crystal	symmetry	case	theory	remark	result	experiment
Pt7Fe2	P-31m	uniaxial [0001] strain of +1.5%	DFT-PBEsol	-	mean transverse strain -0.441 %	-
B2AsN	P-4m2	-	hybrid DFT (HSE06)	-	elastic constant C33 456.4 GPa; elastic constant C44 186.2 GPa; Poisson's ratio (Hill average) 0.178; Vickers hardness (empirical estimate) 27.91 GPa; longitudinal speed of sound in a polycrystal 9.790 km/s; transverse speed of sound in a polycrystal 6.128 km/s	-
ZnCu2Hf	P4/mmm	-	MACE-MPA-0 (machine-learned potential)	-	energy of formation -0.09 eV/atom	-
Zn5Ag	F-43m	-	HSE12s	-	density of states within about 0.2 eV of the Fermi level 0.225 states/eV per atom	-
NiLaBaSbO6	Cm	under 2 GPa pressure	PBEsol+DMFT	-	largest lasting moment of a d shell in the paramagnet 1.864 μB; largest instantaneous moment of a d shell 1.903 μB	-
GaAl3Ag4Te8	Cm	-4.5% strain along [001], no Poisson relaxation	TASK	-	calculated band gap 0.30 eV	-
Ba2SiTeSe3	P21/m	-	B3LYP	-	calculated band gap 3.09 eV	-
PbAuSb	F-43m	-	DFT (LDA)	-	density of states within about 0.2 eV of the Fermi level 0.307 states/eV per atom; mean Fermi velocity 7.429 10⁵ m/s	-
V5Te4	I4/m	-	hybrid DFT (HSE06)	doubtful	largest spin moment on one atom 1.261 μB	-
UNiSn5	P4/mmm	-	DFT (r2SCAN)	-	calculated band gap 0.00 eV	-
Mg2GdCu	I4/mmm	on the lattice of Mg2GdAg	DFT-PBEsol	-	density of states within about 0.4 eV of the Fermi level 1.179 states/eV per atom; shear modulus (Hill average) 11.12 GPa; Young's modulus (Hill average) 30.50 GPa; largest spin moment on one atom 7.161 μB; Poisson's ratio (Hill average) 0.371; longitudinal speed of sound in a polycrystal 3.220 km/s	-
PdHBr6	C2/m	-	HSE06+D3(BJ)	-	density of states within about 0.2 eV of the Fermi level 0.360 states/eV per atom	-
Ti4W	C2/m	-	MACE-MPA-0 (machine-learned potential)	-	bulk modulus 145 GPa	-
Sr3Pb3N2Bi2	P-3m1	under 1 GPa pressure	DFT (r2SCAN)	-	change in volume -2.728 %	-
C10H8Br2F2Sb2Pt	P-1	-1% (100) biaxial strain	r2SCAN+D3(BJ)	-	volume 13.3 Å³/atom	-
C16H24B2P2	P-1	under 1 GPa pressure	r2SCAN+D3(BJ)	-	volume 8.7 Å³/atom	C16H24B2P2 (P-1) at ambient pressure: volume = 9.55 Å³/atom (99 K, diffraction)
NiAg8	I4/mmm	-	DFT-PBEsol	-	calculated band gap 0.00 eV	-
V6GePb	Pm-3	at 6 GPa	DFT-PBEsol	-	volume 13.8 Å³/atom	-
dialuminum triselenide (Al2Se3)	I41md	-	hybrid DFT (HSE06)	-	bulk modulus 28 GPa	-
ZnPt4Cr	P4/mmm	-	DFT-PBEsol	not the ground state	density 17.73 g/cm³; mean distance to the nearest neighbour 2.625 Å; lattice constant a 2.725 Å; lattice constant c 11.32 Å; mean distance from the Cr site to its 12 nearest neighbours 2.643 Å	-
zinc metagermanate (ZnGeO3)	Cmcm	-	optB88-vdW	-	energy of formation -1.56 eV/atom	-
In2ZrC	P63/mmc	-	BEEF-vdW	-	elastic constant C33 166.1 GPa; elastic constant C44 25.52 GPa; Poisson's ratio (Hill average) 0.332; longitudinal speed of sound in a polycrystal 4.287 km/s; transverse speed of sound in a polycrystal 2.150 km/s; elastic Debye temperature 267.9 K	-
PbRuBa2S6	P4/mmm	under 4 GPa pressure	r2SCAN+SOC	-	net moment 0.31 μB/atom	-
strontium molybdenum trioxide (SrMoO3)	Imma	uniaxial [001] strain of -0.75%	DFT (r2SCAN)	-	energy relative to the unstrained cell 0.472 meV/atom; uniaxial stress, positive in tension -1.583 GPa	-
Ga3Ir2Fe	P4/mmm	in the FeCo2Ga3 lattice	DFT (r2SCAN)	doubtful: it relaxed to a cell whose proportions differ from the given one's by over 8%	bulk modulus 335 GPa	-
LiNCO	R-3	-	DFT (r2SCAN)	-	mean electron mass 3.22 m_e	-
LuB2C2	P4/mbm	-	DFT (r2SCAN)	-	volume 9.7 Å³/atom	volume = 9.76 Å³/atom (diffraction)
In2Si2P3Br3	-	atomically thin sheet, in the Al2Si2P3Br3 lattice	mTASK	doubtful	ionization energy 5.66 eV	-
AgCu5P	P4/mmm	-	PET-OMat-S (machine-learned potential)	-	energy of formation 0.02 eV/atom	-
Mg4PdCu2	R-3m	-	hybrid DFT (HSE06)	-	energy of formation -0.28 eV/atom	-
CsIF	I4/mmm	-	DFT-PBEsol	-	energy of formation -1.91 eV/atom	-
Cu2PdCo2	C2/m	magnetic moments in a 120° spiral	DFT (LDA)	-	largest spin moment on one atom 1.407 μB; energy relative to the parallel start 155.8 meV per Co atom	-